At the rev-vdW-DF2 level, c-BAs shows a cell volume per atom of 13.8 Å³ per atom. Experiment gives it a volume of 13.63 Å³/atom (diffraction).

According to rVV10, cubic Cu3N has a cell volume per atom of 14.3 Å³ per atom. As measured, Cu3N (Pm-3m) has a volume of 13.87 Å³/atom (diffraction).

According to r²SCAN+D3, EuTiO3 (space group Pm-3m) has a cell volume per atom of 11.8 Å³ per atom. Experiment gives EuTiO3 (Pm-3m) a volume of 11.91 Å³/atom (diffraction).

At the PBE0 level, CaC2-type LuC2 (space group I4/mmm) shows a cell volume per atom of 12.8 Å³ per atom.

At the BLYP level, KB6 (potassium boride) (space group Pm-3m) shows a cell volume per atom of 10.9 Å³ per atom.

At the r²SCAN level, CsHoZnTe3 (cesium holmium zinc telluride) (space group Cmcm) shows a cell volume per atom of 36.6 Å³ per atom. Measurements on it find a volume of 35.31 Å³/atom (153 K, diffraction).

At the vdW-DF3-opt2 level, B27 FeB shows a cell volume per atom of 7.8 Å³ per atom. As measured, it has a volume of 8.23 Å³/atom (300 K, diffraction).

At the LAK level, KEuPSe4 (space group P21/m) shows a cell volume per atom of 30.2 Å³ per atom. In the lab, it shows a volume of 29.30 Å³/atom (173 K, diffraction).

At the HSE level, hexagonal Ce3Al shows a cell volume per atom of 30.2 Å³ per atom. In experiments on Ce3Al (P63/mmc), the volume is 29.27 Å³/atom (diffraction).

According to r²SCAN+rVV10, IrAs3 (space group Im-3) has a cell volume per atom of 19.1 Å³ per atom. When IrAs3 (Im-3) is measured, the volume is 18.97 Å³/atom (diffraction).

At the HSE level, demicheleite-(Cl) (BiSCl) (remark: it relaxed far from the starting structure) shows a cell volume per atom of 28.9 Å³ per atom. As measured, BiSCl (Pnma) has a volume of 25.79 Å³/atom (diffraction).

At the r²SCAN0 level, vacancy-ordered double perovskite Rb2SnBr6 shows a cell volume per atom of 34.3 Å³ per atom.